Calculated properties

| Formula | Space group | System | observed | Functional | Volume [Å³/atom] |
|---|---|---|---|---|---|
| Li₂BiNbO₆ | R3, rhombohedral | +2% biaxial strain in the (10-10) plane | - | PBE | 12 |
| Lu2In3Al3 | Pmm2 | - | - | WC | 21 |
| WMo₂N₃ | P3̄m1, trigonal | - | - | PBEsol | 10 |
| SnSiC₂ | P4̄m2, tetragonal | - | - | PBEsol | 13 |
| LiBGeO₄ | I4̄, tetragonal | - | volume 9.99 Å³/atom (diffraction) | PBE | 10 |
| cubic BaTiO3 | Pm-3m | - | volume 12.86 Å³/atom (diffraction) | SevenNet-l3i5+D3(BJ) (machine-learned potential) | 13 |
| Ba₄PdO₆ | R3̄c, rhombohedral | +1.6% biaxial strain in the (10-10) plane | - | MACE-MPA-0 (machine-learned potential) | 19 |
| anatase TiO₂ | - | - | volume 11.37 Å³/atom (298 K, diffraction) | RPBE | 12 |
| rock-salt SrO | - | at 20 GPa | SrO (Fm-3m) at ambient pressure: volume 17.01 Å³/atom (diffraction) | PBE | 15 |
| Cu2Se | Pn-3m | at 3 GPa | Cu2Se (F-43m) at ambient pressure: volume 16.60 Å³/atom (diffraction) | r2SCAN | 22 |
| NbAs | I4₁md, tetragonal | - | volume 17.39 Å³/atom (diffraction) | PET-OMat-S (machine-learned potential) | 18 |
| Sc₂InGaO₆ | R3, rhombohedral | -3.6% biaxial strain in the (0001) plane | - | PBEsol | 11 |
| 2H-NbS2 | P63/mmc | - | - | r2SCAN+rVV10 | 20 |
| MgCdPb2O4 | I4mm | - | - | rVV10 | 18 |
| In₂Ga₈As₅Sb₅ | Cm, monoclinic | +1% biaxial strain in the (001) plane | - | PBEsol | 27 |
| Ti₂MnIr | P4/mmm, tetragonal | - | - | RPBE | 14 |